Computed values

LuCuO₃ (Cmcm, orthorhombic)
functional: r2SCAN+U+rVV10
crystal density: 8.42 g cm⁻³
density of states at the Fermi level: 0.356 per eV per atom

Cs2Zr6TiTa2C6Bi4 (R-3)
functional: DFT-r2SCAN
compression modulus: 46 GPa

GaCl₃ (C2/m, monoclinic)
functional: optB86b-vdW
cell volume per atom: 28.7 Å³/atom
observed: volume = 29.31 Å³/atom (diffraction)

LuBiMg₂O₆ (R3, rhombohedral), (112̄0) face, on: anion
functional: DFT-r2SCAN
E_ads(H) on an anion: -2.68 eV

Pb₂YSbO₆ (P2₁/c, monoclinic)
functional: DFT-r2SCAN
enthalpy of formation: -2.06 eV per atom

MoRe2As7 (I4/mmm), (112) surface
functional: RPBE
remark: on (112), next to Mo
dissociative chemisorption energy of H₂ with fragments on neighbouring sites at the RPBE level: -0.10 eV

Nb₂OsB₂ (P4/mnc, tetragonal)
functional: DFT-r2SCAN
enthalpy of formation: -0.67 eV per atom

Ni₂ZnGa (P4/mmm, tetragonal)
functional: DFT-r2SCAN
compression modulus: 173 GPa